First-principles data

compound	space group	experiment	theory	remark	result
MgTeO4	P21/c	-	HSE06	-	calculated minimum direct band gap 3.30 eV; calculated energy gap including spin-orbit interaction 3.31 eV
BiSrO3	P21/c	-	HSE06	-	calculated minimum direct band gap 2.02 eV; calculated energy gap including spin-orbit interaction 1.06 eV
lanthanum(III) molybdate	C2/c	band gap = 3.6 eV (crystalline La2Mo3O12 with isolated MoO4 tetrahedra, powder, diffuse reflectance), density = 4.77 g/cm³ (given as specific gravity)	HSE06	-	calculated minimum direct band gap 5.26 eV; calculated energy gap including spin-orbit interaction 5.26 eV; calculated density 4.82 g cm⁻³; E_compound − E_competing phases 21 meV per atom
Au2BaS2	I41/amd	band gap = 2.49 eV	HSE06	-	calculated minimum direct band gap 2.49 eV; calculated energy gap including spin-orbit interaction 2.35 eV
BiErO3	Ibca	-	HSE06	4f levels left out	calculated minimum direct band gap 3.25 eV
Cr4SiS8	F-43m	-	HSE06	-	calculated minimum direct band gap 1.83 eV
Pb2ZrS4	Pbam	-	HSE06	-	calculated minimum direct band gap 1.79 eV; calculated energy gap including spin-orbit interaction 1.43 eV
zinc-blende aluminum phosphide	-	smallest direct gap = 3.6 eV (cubic, 4.2 K, at Γ point), density = 2.4 g/cm³ (cubic, 300 K)	B3LYP	-	calculated minimum direct band gap 4.38 eV; calculated density 2.29 g cm⁻³; E_compound − E_competing phases -800 meV per atom
Sr4CdO5	I4/m	-	HSE06	-	calculated minimum direct band gap 3.87 eV
hexagonal perovskite Ta4Ba5O15	-	-	HSE06	-	calculated minimum direct band gap 4.58 eV
Hg2GeSiP4	I-4	-	HSE06	-	calculated minimum direct band gap 1.43 eV; calculated density 5.98 g cm⁻³; E_compound − E_competing phases 0 meV per atom
Bi4Au3Sm3	I-43d	-	HSE06+D3	4f levels left out	calculated minimum direct band gap 0.95 eV
YPSe4	P-1	-	HSE06	-	calculated minimum direct band gap 1.86 eV
Ba3ZrNb2O9	P63/mmc	-	HSE06	-	calculated minimum direct band gap 1.69 eV; calculated energy gap including spin-orbit interaction 1.37 eV; calculated density 6.37 g cm⁻³; E_compound − E_competing phases 12 meV per atom
Ga4GeSb2Se	I-42m	-	HSE06	-	calculated minimum direct band gap 0.71 eV; calculated energy gap including spin-orbit interaction 0.51 eV
Ag8NbB7C32N32	R3	-	HSE06	-	calculated minimum direct band gap 2.93 eV
Zn3Te2Se	Cc	-	HSE06	-	calculated minimum direct band gap 2.08 eV; calculated energy gap including spin-orbit interaction 1.84 eV; calculated density 5.44 g cm⁻³; E_compound − E_competing phases 14 meV per atom
Bi4Te3S3	R3m	Bi2Te1.5S1.5 (alloy, R-3m): band gap = 0.2 eV (ARPES at 10-80 K)	HSE06	-	calculated minimum direct band gap 0.66 eV; calculated energy gap including spin-orbit interaction 0.09 eV
NdLi3Te3	R-3	-	HSE06	4f levels left out	calculated minimum direct band gap 2.79 eV; calculated energy gap including spin-orbit interaction 2.10 eV
calcium stannate	R-3	-	HSE06	-	calculated minimum direct band gap 5.08 eV
ZrSe2S	P21/m	-	HSE06	-	calculated minimum direct band gap 1.12 eV; calculated energy gap including spin-orbit interaction 0.98 eV
bismuth indate	Pna21	-	r2SCANh	-	calculated minimum direct band gap 4.33 eV; calculated energy gap including spin-orbit interaction 3.78 eV; calculated density 8.79 g cm⁻³; E_compound − E_competing phases 34 meV per atom
Ca4SrO5	I4/m	-	HSE06	-	calculated minimum direct band gap 5.23 eV; calculated energy gap including spin-orbit interaction 5.16 eV; calculated density 3.76 g cm⁻³; E_compound − E_competing phases 22 meV per atom
NdLi3P2	P-3m1	-	HSE06	4f levels left out	calculated minimum direct band gap 1.39 eV; calculated energy gap including spin-orbit interaction 0.62 eV
BGGSe	P1	BaGa2GeSe6 (trigonal, R3): band gap = 2.22 eV	HSE06	-	calculated minimum direct band gap 2.88 eV
Mg2InSbN4	Pc	-	HSE06	-	calculated minimum direct band gap 2.37 eV; calculated energy gap including spin-orbit interaction 2.37 eV
ScCuBaTe3	Cmcm	-	HSE06	-	calculated minimum direct band gap 1.27 eV; calculated energy gap including spin-orbit interaction 0.61 eV
K3SbTe3	P213	-	HSE06	-	calculated minimum direct band gap 2.39 eV; calculated energy gap including spin-orbit interaction 2.17 eV
dicalcium silicate	Pbam	Ca2SiO4 (phase not stated): density = 2.97 g/cm³ (293 K, approximate)	HSE06	-	calculated minimum direct band gap 5.26 eV; calculated density 3.71 g cm⁻³; E_compound − E_competing phases 325 meV per atom
MnSr2Si2O7 melilite	-	-	HSE06	-	calculated minimum direct band gap 4.38 eV; calculated density 3.86 g cm⁻³; E_compound − E_competing phases -14 meV per atom
Ge2As2Se5	P-3m1	-	HSE06	-	calculated minimum direct band gap 0.70 eV; calculated energy gap including spin-orbit interaction 0.64 eV
Ag2Te3S	Cc	-	HSE06	-	calculated minimum direct band gap 0.60 eV; calculated energy gap including spin-orbit interaction 0.32 eV